Calculations on CSi₃ in P2/m with PBEsol yield a bulk elastic modulus of 132 GPa.
With SevenNet-l3i5 (machine-learned potential), we obtain for AlCuPtAg in Pmmm a bulk elastic modulus of 153 GPa.
Calculations on PtTaZr in P4/nmm with EAM (force field) (remark: doubtful: it relaxed to a cell whose proportions differ from the given one's by over 8%) yield a bulk elastic modulus of 153 GPa.
Calculations on GaPd₂La in R3̄m with PET-OMat-S (machine-learned potential) yield a bulk elastic modulus of 82 GPa.
In experiments on SrO (Fm-3m), the bulk modulus is 88 GPa (ultrasonic pulse-echo). With PBEsol, we obtain for rock-salt SrO in Fm-3m a bulk elastic modulus of 94 GPa.
Calculations on HfVCSi in Pmn21 with PBEsol yield a bulk elastic modulus of 146 GPa.
Calculations on AgCo₂Sc in P4/mmm with PBEsol yield a bulk elastic modulus of 149 GPa.
Calculations on Ga₂ZnAgBa in I4̄m2 with PET-MAD-S 1.6 (machine-learned potential) yield a bulk elastic modulus of 53 GPa.
Calculations on PoTe₃Se₈ in P2/m with PET-MAD-S 1.6+D3(BJ) (machine-learned potential) yield a bulk elastic modulus of 30 GPa.
With PBEsol, we obtain for Sr2TiPbO6 in Fm-3m a bulk elastic modulus of 153 GPa.
Calculations on AgTlGeCl6 in P312 with HSE06 yield a bulk elastic modulus of 15 GPa.
Calculations on GeGaSbSe in P3m1 with rVV10 yield a bulk elastic modulus of 32 GPa.
Calculations on PtRhTi₂Si₂ in P6̄m2 with SevenNet-l3i5 (machine-learned potential) (remark: doubtful: it relaxed to a cell whose proportions differ from the given one's by over 8%) yield a bulk elastic modulus of 176 GPa.
With PBEsol, we obtain for CaLaZnTaO6 in Cm a bulk elastic modulus of 154 GPa.
Calculations on Li₂PtCa in P4/mmm with HSE06 yield a bulk elastic modulus of 38 GPa.
With PBEsol, we obtain for RhNaK₂F₆ in Fm3̄m a bulk elastic modulus of 48 GPa.